DFT results

* AuNiRu4 (P4/mmm, tetragonal): MACE-MPA-0 (machine-learned potential) lowest optical phonon at the zone centre (negative if imaginary) 62.33 cm⁻¹
* calcium peroxide (Pna21, orthorhombic), -2% biaxial strain in the (001) plane: vdW-DF-cx energy relative to the unstrained cell 5.402 meV/atom, mean in-plane stress, positive in tension -3.326 GPa
* ordered Ge0.5Si0.5O2 (I41md, tetragonal), +2% uniaxial strain along [110]: PET-OMat-S+D3(BJ) (machine-learned potential) energy relative to the unstrained cell 2.314 meV/atom, uniaxial stress, positive in tension 4.669 GPa
* Si3Se4 (Pbam, orthorhombic): optB88-vdW calculated band gap 0.00 eV
* GaAl3N4 (R3m): PBE0-1/3 calculated smallest direct gap 5.884 eV [experiment: GaAl3N4 (alloy, P63mc): band gap 5.2 eV (film, doped, 295 K, photoluminescence)]
* BaMgAu2Zn2 (P-3m1), on the lattice of BaMgAu2Al2: DFT (PBEsol) (remark: doubtful) resistivity from phonons at 300 K (along c) 128.2 μΩ cm
* Cd2PbSeS2 (Cm, monoclinic): DFT-LDA (remark: doubtful: it includes the strain energy of another functional's geometry) energy of formation -0.48 eV per atom
* ordered Hg0.25Cd0.75Se (P-43m, cubic): r2SCAN-L energy of formation -0.57 eV per atom
* ordered AgAlS1.5Te0.5 (C2, monoclinic): r2SCAN meta-GGA energy of formation -0.78 eV per atom
* FeCaOS (P21, monoclinic), +2.4% biaxial strain in the (100) plane: PET-OMat-S+D3(BJ) (machine-learned potential) volume 18.5 Å³ per atom [experiment: unstrained FeCaOS (P63mc): volume 17.29 Å³/atom (293 K, diffraction)]
* Au2In2PdSb (R3m): HSE03 calculated band gap 0.00 eV
* AlSr2O3H (I4mm, tetragonal): DFT (PBEsol) mean electron mass 1.54 electron masses
* Ga2BaSe4 (Cccm, orthorhombic): HSE06 hybrid DFT density 4.755 g/cm³, mean distance to the nearest neighbour 2.553 Å, lattice constant a 6.312 Å, lattice constant b 11.42 Å, lattice constant c 11.48 Å, mean distance from Se to its 2 nearest neighbours 2.426 Å [experiment: density 4.78 g/cm³ (SrAl2Se4 type, directly measured density)]
* strontium disulfide (I4/mcm, tetragonal), at 3 GPa: DFT (PBEsol) (remark: without LO-TO splitting) top optical phonon 490 cm⁻¹ [experiment: SrS2 (C2/c): highest zone-centre phonon 474 cm⁻¹ (nanostructure, Raman)]
* ZnCoBa2N (P4/mmm, tetragonal): SevenNet-l3i5 (machine-learned potential) lowest optical phonon at the zone centre (negative if imaginary) 44.24 cm⁻¹
* MoNiCu2 (P4mm): DFT-LDA lowest optical phonon at the zone centre (negative if imaginary) 149.8 cm⁻¹